Computed values

At the PBE+D3(BJ) level, 2H-tungsten diselenide (at 0.5 GPa) (remark: without LO-TO splitting) shows a top zone-centre optical mode of 307 cm-1. In experiments on WSe2 (P63/mmc) at ambient pressure, the highest zone-centre phonon is 310 cm⁻¹ (resonant Raman scattering).

According to rVV10, WMoSTe3 (space group P3m1) (+3.6% shear strain between [11-20] and [0001]) (remark: without LO-TO splitting) has a top zone-centre optical mode of 360 cm-1.

According to PET-MAD-S 1.6 (machine-learned potential), BaAg4PSb (space group R3m) has an atomic volume of 23.1 Å³/atom.

According to r2SCAN+SOC, YIn3 (space group Pm-3m) (at 10 GPa) (remark: doubtful) has a mean Fermi velocity ⟨v_F⟩ of 6.669 10⁵ m/s.